DFT results

Task: estimate the r²SCAN result for ordered GaP0.75As0.25 (Amm2, orthorhombic) (external pressure of 6 GPa).
Answer: lowest optical phonon frequency at Γ (imaginary shown as negative) 66.45 cm-1

Q: What does GGA-PBE give for hexagonal La2O2S (+1.5% biaxial strain parallel to (0001))?
A: The lowest optical phonon frequency at Γ (imaginary shown as negative) is 98.20 cm-1 and the average high-frequency dielectric constant is 5.200.
Measurements on unstrained La2O2S (P-3m1) find an electronic permittivity of 4.67.

Q: What does PET-OMat-S (machine-learned potential) give for Al5B2N7 (R3m, rhombohedral)?
A: The lowest optical phonon frequency at Γ (imaginary shown as negative) is 101.8 cm-1.

Q: What does GGA-PBEsol give for orthorhombic CaBr2 (ε_biax = +2.4% in the (100) plane, all other strains zero)?
A: The lowest optical phonon frequency at Γ (imaginary shown as negative) is 26.33 cm-1.